First-principles data

- Li2Se2 (P63/mmc): r2SCAN+rVV10 density ρ 3.73 g cm⁻³, energy above the lowest-energy combination of other phases 57 meV per atom, cohesion energy 3.17 eV per atom
- huntite-type YSc3(BO3)4: r2SCAN, static, by perturbation theory static powder d_eff 1.78 pm/V, max. static d_eff (all polarizations parallel) 2.58 pm/V
- (HF)(NF3) (P21, #4): HSE computed E_gap 9.0 eV
- ScO(OH) (Cmc21, #36): HSE06 with spin-orbit coupling conduction-band-edge spin splitting calculated with HSE06 0.000 meV, bandgap calculated using HSE06 with SOC 6.34 eV, HSE06 spin splitting at the valence band maximum 0.000 meV, CBM Rashba splitting coefficient calculated with HSE06 0.00 eV Å, Rashba parameter at the valence band maximum (HSE06) 0.00 eV Å, HSE06+SOC band gap indirectness (E_dir − Eg) 0.00 eV
- Ga4Sb2O9 (P-3c1, #165): r²SCAN density ρ 5.40 g cm⁻³, cohesion energy 4.62 eV per atom
- ThSiTe (P4/nmm, #129): r²SCAN total magnetic moment per atom 0.0 μ_B/atom
- LiPF6 (R-3, #148): r2SCAN, of the electrons alone, at long wavelengths double refraction 0.000, refraction index 1.387
- Rh2H3 (P-4m2, #115): PBEsol with the coupling to phonons Sommerfeld coefficient 16.56 mJ/(mol K²)
- TiSnO4 (Pnc2, #30): r2SCAN, of the electrons alone, at long wavelengths refraction index 2.252, double refraction 0.125
- TiP-type HfAs (P63/mmc, #194): r²SCAN net transport spin polarization along the majority-spin direction 0.0 %
- CsTlSn2Te4 (I222, #23): r²SCAN high-frequency dielectric constant 12.41
- Ta2O3BrCl3 (C2/m, #12): r2SCAN+D4 (remark: without LO-TO splitting) highest phonon wavenumber at q = 0 (without LO–TO splitting) 886 cm-1
- CoTe2 (P-3m1): GGA-PBEsol density ρ 8.05 g cm⁻³, DOS at EF 0.48 per eV per atom; vs experimental value: CoTe2 (marcasite, Pnnm): density 8 g/cm³ (from X-ray cell)
- CuInSi2As4 (I-4, #82): r²SCAN density ρ 4.98 g cm⁻³, energy above the lowest-energy combination of other phases -4 meV per atom, cohesion energy 3.57 eV per atom
- BaBO2(OH) (P21/c, #14): HSE06, on the structure from r2SCAN, of the electrons alone, at long wavelengths n (HSE06) 1.698, birefringence at the HSE06 level 0.128
- Cd(OH)Cl (P63mc, #186): r2SCAN+D4 computed E_gap 3.1 eV
- Nb9O21(PO4) (C2, #5): r²SCAN formation energy from the elements -2.9 eV per atom
- Li2NiAl (F-43m, #216): GGA-PBEsol formation energy from the elements -0.2 eV per atom
- Sr2CoO3 (C2/m, #12): r²SCAN CBM effective mass 3.46 m₀
- ZnAu2SiSe4 (I-4, #82): r2SCAN+rVV10 cell volume per atom 23 A^3/atom
- TiVH3 (Cmmm, #65): r²SCAN largest site-resolved magnetic moment 1.14 μB, magnetization 0.00 T, abs(P(EF)) 0.0 %, min(E_non-FM) − EFM -69 meV per magnetic atom
- K2BiCuCl6 (R3, #146): HSE computed smallest direct gap 3.71 eV
- fluorite-type LaH2 (Fm-3m, #225): GGA-PBEsol resistivity of a square wire of width 8 nm at 300 K 31.9 micro-ohm cm
- orthorhombic ZnGeN2 (Pna21): r²SCAN computed Kane parameter Ep for the transition across the lowest direct bandgap 3.13 eV
- PbHfO3 (R3c, #161): r2SCAN+rVV10 density ρ 10.27 g cm⁻³, energy above the lowest-energy combination of other phases 11 meV per atom, cohesion energy 6.48 eV per atom
- Zn2H4C(CO3)(OH)2 (Cmm2, #35): r²SCAN total magnetic moment per atom 0.0 μ_B/atom
- CaRu2As2 (I4/mmm, #139): r²SCAN formation energy from the elements -0.7 eV per atom
- BiSeBr (Pnma, #62): r2SCAN+D4 (remark: without LO-TO splitting) highest phonon wavenumber at q = 0 (without LO–TO splitting) 192 cm-1; vs experimental value: BiSeBr (Pnma): highest zone-centre phonon 180 cm⁻¹ (film, Raman)
- ThAs2 (I4/mmm, #139): r2SCAN+rVV10 min. plasma freq. over all directions 3.16 eV, largest plasma energy ħω_p along any direction 4.86 eV, root mean square Fermi velocity 7.77 10⁵ m/s, resistivity–mean free path product 21.7 10⁻¹⁶ Ω m², ρλ along the best axis 17.8 10⁻¹⁶ Ω m², ρ0λ along the worst transport axis 38.6 10⁻¹⁶ Ω m²
- GaGeTe (R-3m): r2SCAN+rVV10 frequency of the lowest-lying optic mode at the zone centre 40 cm-1, highest Γ-point phonon frequency including LO–TO splitting 296 cm-1
- CsRbPdP2 (Cmcm, #63): r2SCAN+rVV10 density ρ 4.27 g cm⁻³, energy above the lowest-energy combination of other phases 14 meV per atom, cohesion energy 3.26 eV per atom
- KN3 (C2/m, #12): r²SCAN (remark: without LO-TO splitting) highest phonon wavenumber at q = 0 (without LO–TO splitting) 2148 cm-1; vs experimental value: KN3 (I4/mcm): highest zone-centre phonon 2002 cm⁻¹ (infrared)